Simulation summary

trigonal Bi₂Ge₂Te₅
functional: HSE06
calculated E_g: 0.91 eV

triclinic Ni₇RhAs₇Se₈S(100) slab (P1, triclinic)
functional: the study of adsorption in BEEF-vdW (on RPBE's structures)
BEEF-vdW ensemble uncertainty in the H adsorption energy: 0.13 eV
BEEF-vdW ensemble uncertainty in the S adsorption energy: 0.11 eV
Bayesian error estimate (BEEF-vdW) for the difference in hydrogen and sulfur adsorption energies: 0.14 eV

orthorhombic Tl₂CuVSe₄ (Fddd, orthorhombic)
functional: r2SCAN+rVV10
formation energy: -0.57 eV/atom

orthorhombic Zn₃Ga₈O₃N₈HF(010) slab (Pmn2₁, orthorhombic)
functional: HSE06, as a correction to r2SCAN+rVV10
E_vac − E_VBM (HSE06): 8.67 eV
E_vac − E_CBM (HSE06, most stable face): 6.19 eV

hexagonal Sc₃Hf₂Si₃(11-22) slab (P6₃/mcm, hexagonal)
functional: r2SCAN
electron work function: 3.69 eV

orthorhombic ordered W₀.₅Mo₀.₅Se₂ (Cmc2₁, orthorhombic)
functional: HSE06
calculated E_g (direct): 1.89 eV
calculated band gap with SOC: 1.64 eV
experimental value: W0.5Mo0.5Se2 (monolayer, P63/mmc): optical gap 1.65 eV (monolayer, 12 K, photoluminescence); W0.5Mo0.5Se2 (alloy, P63/mmc): smallest direct gap 1.6 eV (80 K, reflectance)

rhombohedral CaY₁₂Zr₂TcO₂₄ (R-3, rhombohedral)
functional: r2SCAN
shear modulus of elasticity: 46 GPa
Young's modulus: 125 GPa

cubic ZnBe₃Se₄ (P-43m, cubic)
functional: r2SCANh
volume per atom: 18.5 Å³ per atom